Computed values

Q: What does GGA-PBEsol give for monoclinic Y2ScInN4 [C2]?
A: The energy of formation is -1.39 eV per atom.

Q: What does GGA-PBEsol give for cubic Li6PO5Br [F-43m] ((001) in-plane biaxial strain of +1.5%)?
A: The mean electron mass is 0.54 electron masses.

Task: estimate the r²SCAN result for TaNb2SiGe [Pmc21].
Answer: energy of formation -0.58 eV per atom

Task: estimate the r²SCAN+D3(BJ) result for tetragonal SiH8 [I-4m2] (under 0.5 GPa pressure).
Answer: hole mass (harmonic mean over directions) 2.497 m_e

Task: estimate the r²SCAN result for hexagonal KCoBr3 [P63/mmc] (moments aligned ferromagnetically).
Answer: lattice constant a 7.327 Å, lattice constant c 6.215 Å, density 3.882 g/cm³ and mean distance to the nearest neighbour 2.803 Å

Q: What does SCAN0 give for rhombohedral AuRhO2 [R-3m]?
A: The theoretical band gap is 2.59 eV.

Task: estimate the r²SCAN result for tetragonal GdCo2Ge2 [I4/mmm] (under +3% shear between [001] and [100]) (remark: doubtful: the result may have an error that comes from the set-up or the analysis).
Answer: largest spin moment on one atom 7.154 μB

Task: estimate the SevenNet-l3i5+D3(BJ) (machine-learned potential) result for triclinic C6H8In2O4 [P-1].
Answer: energy of formation -0.51 eV per atom

Task: estimate the GGA-PBEsol result for Nb2MoO8 [Cmm2] (-2.4% uniaxial strain along [010]).
Answer: volume 13.7 Å³ per atom

Task: estimate the PET-OMat-S (machine-learned potential) result for triclinic AuBiS [P1].
Answer: bulk modulus 26 GPa

Task: estimate the r²SCAN result for trigonal TiNiCuAl [P-3m1].
Answer: volume 13.5 Å³ per atom

Q: What does r²SCAN give for rhombohedral Hf2MnCo3 [R-3m] (remark: doubtful)?
A: The volume is 14.1 Å³ per atom.

Q: What does PBEsol+D3(BJ) give for monoclinic C2H6Zn [P21/c] (remark: doubtful)?
A: The hole mass (harmonic mean over directions) is 2.050 m_e.

Task: estimate the GGA-PBEsol result for orthorhombic SrMg2Pt [Cmcm].
Answer: energy of formation -0.58 eV per atom

Q: What does optB88-vdW give for orthorhombic WMo3VC5 [Amm2] (uniaxial strain ε = +2% along [001])?
A: The density of states within about 0.2 eV of the Fermi level is 0.390 states/eV per atom.

Q: What does PET-OMat-S (machine-learned potential) give for tetragonal Fe4Cd3Ge [P4/mmm]?
A: The elastic constant C44 is 57.63 GPa, the Poisson's ratio (Hill average) is 0.299, the longitudinal speed of sound in a polycrystal is 3.758 km/s, the transverse speed of sound in a polycrystal is 2.013 km/s and the elastic Debye temperature is 270.0 K.

Q: What does GGA-PBEsol give for tetragonal CoPt2Cu5 [I4/mmm]?
A: The energy of formation is 0.02 eV per atom.

Q: What does GAM give for ZnPo [F-43m]?
A: The bulk modulus is 27 GPa.

Q: What does HSE give for cubic Li4HF3 [Pm-3m] (uniaxial strain ε = -0.75% along [111])?
A: The lattice constant a is 4.005 Å, the density is 2.217 g/cm³, the mean distance to the nearest neighbour is 2.002 Å, the shortest distance from Li to its first shell of neighbours is 2.002 Å, the longest distance from Li to its first shell of neighbours is 2.002 Å and the mean transverse strain is 0.096 %.

Q: What does HSE06+D3(BJ) give for triclinic C11H15AuCl2N2O2 [P1]?
A: The theoretical band gap is 2.74 eV.

Q: What does HSE give for monoclinic Ti6AlGa2N3 [C2/m] (lattice fixed to that of Zr6AlGa2N3)?
A: The density of states within about 0.4 eV of the Fermi level is 0.447 states/eV per atom.

Q: What does r²SCAN give for cubic Rb2SiH6 [Fm-3m] (lattice fixed to that of Cs2SiH6)?
A: The theoretical band gap is 2.33 eV.

Task: estimate the DD-r²SCANH result for monoclinic ScNaV2O7 [C2].
Answer: theoretical smallest direct gap 5.795 eV

Q: What does HSE give for orthorhombic Cs4Pd2Te3Se [Cmc21] (Cm chemical order, 50% hetero-pairs)?
A: The theoretical band gap is 1.80 eV.

Q: What does GGA-PBEsol give for Pb3CdSe4 [R-3m]?
A: The energy of formation is -0.52 eV per atom.

Q: What does PET-MAD-S 1.6 (machine-learned potential) give for trigonal HgCdSeTe [P3m1]?
A: The volume is 32.4 Å³ per atom.

Task: estimate the r²SCAN+D3(BJ) result for monoclinic Ti5S4Se6 [C2/m] (C2/m chemical order, 23% hetero-pairs).
Answer: density of states within about 0.4 eV of the Fermi level 0.266 states/eV per atom and energy relative to the C2/m order with 53% unlike pairs 1.945 meV/atom

Q: What does r²SCAN give for tetragonal Sc4Au3Cu [P4/mmm] (+1.5% equibiaxial strain in (001), other strain components zero)?
A: The density of states within about 0.2 eV of the Fermi level is 0.653 states/eV per atom and the mean in-plane stress, positive in tension is 3.473 GPa.

Task: estimate the SevenNet-l3i5 (machine-learned potential) result for monoclinic RuPt2PdSi4 [Pm].
Answer: lowest optical phonon at the zone centre (negative if imaginary) 46.68 cm⁻¹

As measured, unstrained MgWO4 (wolframite, monoclinic, P2/c) has a band gap of 4.06 eV.
Task: estimate the HSE result for wolframite-type MgWO4 (+1% equibiaxial strain in (001), other strain components zero).
Answer: theoretical band gap 4.86 eV

Q: What does GW (G₀W₀@HSE06) give for MgBeZn4S6 [Cm] (-1% uniaxial strain along [100])?
A: The theoretical smallest direct gap is 4.489 eV.

Task: estimate the GGA-PBEsol result for hexagonal ZrMn6GaSi5 [P-6m2].
Answer: density 6.383 g/cm³, mean distance to the nearest neighbour 2.433 Å, lattice constant a 4.904 Å, lattice constant c 7.883 Å and mean distance from the Si site to its first shell of neighbours 2.491 Å